Simulation summary

| Crystal | Space group | Case | observed | Theory | Remark | Result |
|---|---|---|---|---|---|---|
| hexagonal phosphoric anhydride | - | - | a = 10.31, c = 13.3 Å (metastable rhombohedral, hexagonal axes) | vdW-DF3-opt2 | - | lattice constant a 10.009 Å; lattice constant c 13.490 Å |
| orthorhombic perovskite NaOsO3 | - | - | - | optB86b-vdW | - | volume 10.9 Å³/atom |
| YbP | Fm-3m | - | - | GGA-PBE | - | net magnetic moment 0.00 μB/atom |
| PbBrF (lead bromide fluoride) | P4/nmm | - | volume = 22.10 Å³/atom (diffraction) | rev-vdW-DF2 | - | volume 22.3 Å³/atom |
| zincblende cadmium monosulfide | - | - | formation enthalpy = -148 kJ/mol (give or take 0.022, at 298 K, by oxide melt solution calorimetry) | OFR2 | - | formation energy -0.71 eV/atom |
| BeAl6O10 (beryllium hexaaluminate) | P2_1/c | - | - | revPBE | - | lattice constant a 9.065 Å; lattice constant b 14.047 Å; lattice constant c 9.704 Å; cell angle β 90.02 degrees |
| Li(H2SeO3)(HSeO3) (lithium trihydrogen selenite) | Pc | - | formation enthalpy = -1371.7 kJ/mol (single crystal, 298.15 K, solution calorimetry) | rev-vdW-DF2 | - | formation energy -1.11 eV/atom |
| pyrite-type nickel disulphide | - | - | ordered moment = 1.205 μB (for Ni, 1.5 K, time-of-flight neutron powder diffraction) | PBE+D3 | D3 may have made this false | spin moment of Ni 0.54 μB |
| defect pyrochlore silver metaantimonate | - | - | volume = 13.44 Å³/atom (298 K, diffraction) | revPBE | - | volume 14.5 Å³/atom |
| Li2B4O7 (LB4) | I4_1cd | - | formation enthalpy = -803.6 kcal/mol, or -2.681 eV/atom (polycrystal, 298 K, solution calorimetry) | GGA-PBEsol | - | formation energy -2.48 eV/atom |
| Mg3Sb2 (trimagnesium diantimonide) | P-3m1 | on the r2SCAN+rVV10 structure | band gap = 0.82 eV (α, 298 K) | HSE | - | calculated band gap 0.62 eV |
| half-Heusler titanium cobalt antimonide | F-43m | - | a = 5.883 Å (C1b half-Heusler, X-ray powder diffraction) | r2SCAN0 | - | lattice constant a 5.943 Å |